hexagonal ScNiGa (space group P$\bar{6}$2m, hexagonal) by DFT-r2SCAN -> lattice constant a 6.794 Å, lattice parameter c 3.472 Å, crystal density 6.223 g/cm^3, nearest-neighbor distance averaged over all atoms 2.561 Å, shortest center-to-vertex distance in the Ga coordination polyhedron 2.461 Å, longest Ga–neighbour distance in the first coordination sphere 3.021 Å
monoclinic Ba$_2$Sb$_2$O$_7$ (space group C2/m, monoclinic) by MACE-MPA-0 (machine-learned potential) -> wavenumber of the lowest-lying optical phonon at the Brillouin zone centre (negative if imaginary) 63.69 cm⁻¹
cubic TiIrCuIn (space group F$\bar{4}$3m, cubic), under biaxial strain of -1.6% in the (111) plane by PBEsol+DMFT -> maximum dynamically screened moment of a d shell in the paramagnetic state 0.190 μB, max. d-shell μ$_{inst}$ 1.578 μB, m*/m$_{band}$ 1.111
triclinic Co$_4$Pd$_5$PtNi$_2$ (space group P1, triclinic), P1 configuration, 35% heteroatomic pairs by DFT-HSE06 (remark: doubtful: it includes the strain energy of another functional's geometry) -> E$_{rel}$ (reference: P1 ordering, 40% unlike pairs) 3.407 meV/atom
monoclinic monofluorosilane (space group P2$_1$/c, monoclinic) by r2SCAN+D3(BJ) (remark: doubtful) -> m$_e$* 0.90 m0
tetragonal CoRuNi$_2$Cu$_8$ (space group I4/mmm, tetragonal) by DFT-r2SCAN -> single-crystal elastic constant C13 162.3 GPa, single-crystal elastic constant C33 228.8 GPa, single-crystal elastic constant C44 107.6 GPa, maximum site-projected spin moment 2.049 μB, Hill-averaged Poisson ratio 0.356
orthorhombic tungsten mononitride (space group Pnma, orthorhombic) by TPSS -> volume 10.1 Å³/atom; vs expt.: WN (P-6m2): volume 10.23 Å³/atom (diffraction)
monoclinic ZrTa$_2$VS$_8$ (space group P2/m, monoclinic) by r2SCAN+D3(BJ) -> average Zr-site bond length (6 nearest neighbors) 2.537 Å
Al5N3PAs (space group Imm2) by PET-MAD-S 1.6 (machine-learned potential) -> formation enthalpy -0.97 eV per atom
Pd3InSn2 (space group P-6m2) by DFT (LDA) (remark: doubtful: it includes the strain energy of another functional's geometry) -> formation enthalpy -0.45 eV per atom
K2Cd2STeSe (space group No. 8) by vdW-DF2 -> calculated energy gap 1.25 eV
triclinic C$_{26}$H$_{12}$F$_6$N$_2$S$_4$ (space group P$\bar{1}$, triclinic) by HSE06+D3(BJ) -> m$_e$* 7.16 m0
monoclinic AuPTe (space group Cm, monoclinic), +2.4% axial strain in the [010] direction by M06-SX -> calculated energy gap 0.00 eV
tetragonal AgPtCuAl$_5$ (space group P4mm, tetragonal), -1.5% axial strain in the [001] direction by DFT-PBEsol -> mean density of states in a window of roughly ±0.2 eV centred on E$_F$ 0.303 states/eV per atom, strain energy per atom 1.226 meV/atom, uniaxial stress (+ tensile, − compressive) -1.512 GPa
Ni6Cu2Sn4BiSb (space group P1) by DFT-PBEsol -> formation enthalpy -0.12 eV per atom
tetragonal Ga$_2$TeS (space group P4/mmm, tetragonal), lattice fixed to that of Al$_2$TeS by SCAN -> mean density of states in a window of roughly ±0.2 eV centred on E$_F$ 0.316 states/eV per atom, average Fermi velocity 9.323 10⁵ m/s